[DFT (r2SCAN)] rock-salt InP (Fm-3m): mean atomic volume = 20.7 Å^3/atom; vs expt.: InP (F-43m): volume 25.41 Å³/atom (diffraction)
[DFT-LDA] 1T-niobium diselenide: wavenumber of the lowest-lying optical phonon at the Brillouin zone centre (negative if imaginary) = 153.7 cm⁻¹
[DFT (PBEsol)] Y2ZrO5 (C2/c), under biaxial strain of +1.5% in the (001) plane: elastic strain energy = 4.950 meV per atom, ⟨σ∥⟩ (tension positive) = 3.840 GPa
[DFT (r2SCAN)] SiGe (Imm2): theoretical E_gap = 0.65 eV; vs expt.: Si0.5Ge0.5 (alloy, amorphous): optical gap 1.45 eV (film, hydrogenated a-Si,Ge:H, about 50 at.% Ge, glow discharge, Tauc plot)